{"formula": "CrFe4Pt", "sg": "F-43m", "xc": "PET-OMat-S (machine-learned potential)", "polycrystalline shear modulus in the Voigt-Reuss-Hill approximation [GPa]": 91.66, "E_VRH [GPa]": 227.3, "elastic stiffness c11 [GPa]": 253.0, "elastic stiffness c12 [GPa]": 92.15, "elastic stiffness c44 [GPa]": 100.0, "Poisson's ratio ν_H in the Hill approximation": 0.240}
{"formula": "PbSn3Te2Se2", "sg": "Cmmm", "xc": "DFT (LDA)", "remark": "doubtful: the cell and its end members may not have kept one structure", "mixing enthalpy with respect to Cmmm PbSn3Te4 and Cmmm PbSn3Se4 [meV per atom]": 42.60}
{"formula": "PbGe7", "sg": "P-4m2", "xc": "HSE12", "bulk modulus K [GPa]": 65}
{"formula": "BeGa2SiN4", "sg": "I-42m", "xc": "OFR2", "volume per atom [Å3/atom]": 10}
{"formula": "InAlB2Sb2P2", "sg": "Pmm2", "xc": "BLYP", "DOS within ~0.4 eV of E_F [states/eV per atom]": 0.347}
{"formula": "RbTlTeSe4", "sg": "Cm", "xc": "MACE-MPA-0 (machine-learned potential)", "bulk modulus K [GPa]": 16}
{"formula": "SrLaSi2", "sg": "Pmc21", "xc": "SOGGA", "volume per atom [Å3/atom]": 25}
{"formula": "YZn2Ga2", "sg": "I4/mmm", "case": "at 1.5 gigapascals", "xc": "DFT-r2SCAN", "min. optical phonon freq. at Γ (imag. as negative) [cm⁻¹]": 79.01}
{"formula": "LaAg2Al2", "sg": "I4/mmm", "xc": "DFT-r2SCAN", "min. optical phonon freq. at Γ (imag. as negative) [cm⁻¹]": 62.63}
{"formula": "hexagonal Fe3Sn", "experiment": "volume = 13.98 Å³/atom (diffraction)", "xc": "DFT-PBEsol", "volume per atom [Å3/atom]": 13}
{"formula": "lanthanum orthoniobate (LaNbO4)", "sg": "Cmc2_1", "xc": "r²SCAN+D3(BJ)", "remark": "doubtful: it includes the strain energy of another functional's geometry", "ΔE_f [eV atom⁻¹]": -3.4}
{"formula": "Ti2WNi", "sg": "Fm-3m", "case": "+1.5% uniaxial strain along [001]", "xc": "MACE-MPA-0 (machine-learned potential)", "remark": "without LO-TO splitting", "maximum zone-center phonon frequency (no LO-TO splitting) [cm⁻¹]": 197}
{"formula": "SrMgAu2Si2", "sg": "P-3m1", "case": "in the unit cell of SrMgCu2Si2", "xc": "DFT-r2SCAN", "remark": "without LO-TO splitting", "maximum zone-center phonon frequency (no LO-TO splitting) [cm⁻¹]": 353}
{"formula": "TaW5Li4", "sg": "Cmmm", "xc": "DFT (LDA)", "theoretical bandgap energy [eV]": 0.0}
{"formula": "ThOsH6", "sg": "R-3m", "case": "at 2 gigapascals", "xc": "DFT-r2SCAN", "min. optical phonon freq. at Γ (imag. as negative) [cm⁻¹]": 68.63, "direction-averaged optical dielectric constant": 8.268, "zero-frequency electronic refractive index (directional average)": 2.875, "n_e − n_o": 0.080}
{"formula": "ordered SnSe0.75S0.25", "sg": "Cm", "xc": "BEEF-vdW", "volume per atom [Å3/atom]": 36}
{"formula": "RbCdBiF6", "sg": "P312", "xc": "DFT-PBEsol", "elastic stiffness c33 [GPa]": 18.52, "elastic stiffness c44 [GPa]": 9.79, "Poisson's ratio ν_H in the Hill approximation": 0.332, "polycrystalline longitudinal sound velocity [km/s]": 2.731, "shear sound speed (polycrystalline) [km/s]": 1.368, "elastic Debye temperature θ_D [K]": 166.4}
{"formula": "AuSn", "sg": "P-6m2", "case": "in the unit cell of AuAl", "experiment": "unstrained AuSn (B8_1, P63/mmc): band gap = 0 eV (a metal, no gap)", "xc": "DFT (LDA)", "theoretical bandgap energy [eV]": 0.0}
{"formula": "TlAlPAs", "sg": "R3m", "xc": "SevenNet-l3i5 (machine-learned potential)", "polycrystalline shear modulus in the Voigt-Reuss-Hill approximation [GPa]": 27.28, "E_VRH [GPa]": 69.95, "elastic stiffness c11 [GPa]": 98.91, "elastic stiffness c12 [GPa]": 36.61, "elastic stiffness c13 [GPa]": 29.01, "elastic stiffness c33 [GPa]": 95.24}
{"formula": "MgCuCd2Se4", "sg": "I-42m", "xc": "BEEF-vdW", "DOS within ~0.4 eV of E_F [states/eV per atom]": 0.654}
{"formula": "NbVW2", "sg": "Fm-3m", "xc": "MACE-MPA-0 (machine-learned potential)", "remark": "without LO-TO splitting", "maximum zone-center phonon frequency (no LO-TO splitting) [cm⁻¹]": 250}
{"formula": "LaAuCdGe2", "sg": "I-4m2", "xc": "r²SCAN-L", "DOS within ~0.2 eV of E_F [states/eV per atom]": 0.486}
{"formula": "ZrIr2Zn", "sg": "P4/mmm", "xc": "BEEF-vdW", "volume per atom [Å3/atom]": 16}
{"formula": "Ti2FeB6", "sg": "R-3m", "xc": "DFT-PBEsol", "total magnetic moment per atom [μ_B/atom]": 0.3}